Calculations on nickel trialuminide (I4/mmm, #139) with WC yield a near-Fermi-level density of states (DOS, window half-width ≈ 0.2 eV) of 0.503 states/eV per atom and an avg. Fermi velocity v_F of 6.825 10⁵ m/s.
With DFT-PBEsol, we obtain for Re₃P₂S₃ (P6̄2m, #189) a near-Fermi-level density of states (DOS, window half-width ≈ 0.2 eV) of 0.704 states/eV per atom.
With DFT-r2SCAN, we obtain for Nb₂CAs MAX phase (P6₃/mmc, #194) (biaxial ε_∥ = +1.2%, (0001) plane) a near-Fermi-level density of states (DOS, window half-width ≈ 0.2 eV) of 0.315 states/eV per atom, a ΔE vs. the undeformed cell of 4.386 meV per atom and a ⟨σ_∥⟩ (tension positive) of 4.153 GPa.
Calculations on rock-salt lutetium monosulfide with DFT (LDA) yield a near-Fermi-level density of states (DOS, window half-width ≈ 0.2 eV) of 0.402 states/eV per atom and an avg. Fermi velocity v_F of 9.820 10⁵ m/s.
With DFT-PBE, we obtain for TaNbVC₂ (R3m, #160) (+0.75% axial strain in the [0001] direction) a near-Fermi-level density of states (DOS, window half-width ≈ 0.2 eV) of 0.407 states/eV per atom, a ΔE vs. the undeformed cell of 0.804 meV per atom and a tension-positive uniaxial stress of 2.712 GPa.
With PW91, we obtain for ZrNb₂N₃ (P3̄m1, #164) a near-Fermi-level density of states (DOS, window half-width ≈ 0.2 eV) of 0.449 states/eV per atom.
With optB88-vdW, we obtain for MoReTe₄ (P6̄m2, #187) a near-Fermi-level density of states (DOS, window half-width ≈ 0.2 eV) of 0.607 states/eV per atom, a spin polarization near the Fermi level of 17.21 % and a max. atomic spin moment m_s of 0.363 μB.
Calculations on B2 RhAl (Pm-3m) (at 7.5 GPa) with DFT (LDA) yield a near-Fermi-level density of states (DOS, window half-width ≈ 0.2 eV) of 0.251 states/eV per atom and an avg. Fermi velocity v_F of 5.913 10⁵ m/s.
With PW91, we obtain for Hf2ZrMoN4 (P2/m) a near-Fermi-level density of states (DOS, window half-width ≈ 0.2 eV) of 0.267 states/eV per atom.
With DFT-r2SCAN, we obtain for cubic Laves phase LuAl₂ (Fd3̄m, #227) (biaxial ε_∥ = +1.5%, (001) plane) a near-Fermi-level density of states (DOS, window half-width ≈ 0.2 eV) of 0.541 states/eV per atom.
With DFT (LDA), we obtain for MoCSi (I4mm, #107) (biaxial ε_∥ = +2%, (001) plane) a near-Fermi-level density of states (DOS, window half-width ≈ 0.2 eV) of 0.714 states/eV per atom and an avg. Fermi velocity v_F of 4.289 10⁵ m/s.
Calculations on RuNi (P3m1, #156) with DFT (LDA) yield a near-Fermi-level density of states (DOS, window half-width ≈ 0.2 eV) of 1.343 states/eV per atom.
With DFT-PBEsol, we obtain for TaNbW2Mo2 (Amm2) (+1.6% biaxial strain in the (100) plane, other dimensions held) a near-Fermi-level density of states (DOS, window half-width ≈ 0.2 eV) of 0.495 states/eV per atom, a ΔE vs. the undeformed cell of 14.76 meV per atom and a ⟨σ_∥⟩ (tension positive) of 9.169 GPa.
With DFT-PBEsol, we obtain for chromium disilicide (Fm3̄m, #225) a near-Fermi-level density of states (DOS, window half-width ≈ 0.2 eV) of 0.877 states/eV per atom, an avg. Fermi velocity v_F of 3.963 10⁵ m/s, a spin polarization near the Fermi level of -13.62 %, a max. atomic spin moment m_s of 1.986 μB and a relative energy E_rel (reference: P6222 structure) of 614.8 meV per atom.
With DFT-PBE, we obtain for GeTaCSn (P3m1, #156) a near-Fermi-level density of states (DOS, window half-width ≈ 0.2 eV) of 0.643 states/eV per atom.
Calculations on bcc chromium with DFT-r2SCAN yield a near-Fermi-level density of states (DOS, window half-width ≈ 0.2 eV) of 0.614 states/eV per atom, an avg. Fermi velocity v_F of 5.709 10⁵ m/s, a Voigt–Reuss–Hill shear modulus of 132.8 GPa, an isotropic Young's modulus in the Voigt–Reuss–Hill (VRH) scheme of 344.9 GPa, a c11 of 555.6 GPa and a c12 of 149.6 GPa. In the lab, Cr (Im-3m) shows a shear modulus of 115.4 GPa, a Young's modulus of 279.2 GPa (298 K), a C11 of 350 GPa (single crystal, 293 K) and a C12 of 67.8 GPa (bcc, single crystal, 298 K, adiabatic).
With revTPSS, we obtain for Mg₃Ag₄In (R3̄m, #166) (+1% equibiaxial strain in (0001), other strain components zero) a near-Fermi-level density of states (DOS, window half-width ≈ 0.2 eV) of 0.256 states/eV per atom.
Calculations on MoNi₂Al (Fm3̄m, #225) with DFT-PBEsol yield a near-Fermi-level density of states (DOS, window half-width ≈ 0.2 eV) of 0.827 states/eV per atom, an avg. Fermi velocity v_F of 3.264 10⁵ m/s, a Voigt–Reuss–Hill shear modulus of 48.02 GPa, an isotropic Young's modulus in the Voigt–Reuss–Hill (VRH) scheme of 134.2 GPa, a c11 of 233.1 GPa and a c12 of 209.1 GPa.
With DFT-PBEsol, we obtain for La3GaBr3 (Pm-3m) a near-Fermi-level density of states (DOS, window half-width ≈ 0.2 eV) of 0.313 states/eV per atom.
Calculations on TaNbCN (Pmm2, #25) (+2% axial strain in the [010] direction) with AM05 yield a near-Fermi-level density of states (DOS, window half-width ≈ 0.2 eV) of 0.543 states/eV per atom.
With DFT (LDA), we obtain for Sn₃SSe₅ (P3m1, #156) (using the Pt₃SSe₅ cell parameters) a near-Fermi-level density of states (DOS, window half-width ≈ 0.2 eV) of 0.277 states/eV per atom.
Calculations on FeO (Fm-3m) with DFT-r2SCAN yield a near-Fermi-level density of states (DOS, window half-width ≈ 0.2 eV) of 0.595 states/eV per atom, an avg. Fermi velocity v_F of 3.412 10⁵ m/s, a spin polarization near the Fermi level of -99.48 % and a max. atomic spin moment m_s of 3.611 μB. When it is measured, the ordered moment is 4.03 μB (for Fe, for the composition Fe₀.₉₉O, at 8 K, by neutron diffraction, on a powder).
With DFT-PBEsol, we obtain for Mo2VN3 (P-3m1) (at 1.5 GPa) a near-Fermi-level density of states (DOS, window half-width ≈ 0.2 eV) of 0.667 states/eV per atom.
With DFT-PBEsol, we obtain for FeNiB₂ (I4̄m2, #119) a near-Fermi-level density of states (DOS, window half-width ≈ 0.2 eV) of 0.605 states/eV per atom, a spin polarization near the Fermi level of -51.43 % and a max. atomic spin moment m_s of 0.969 μB.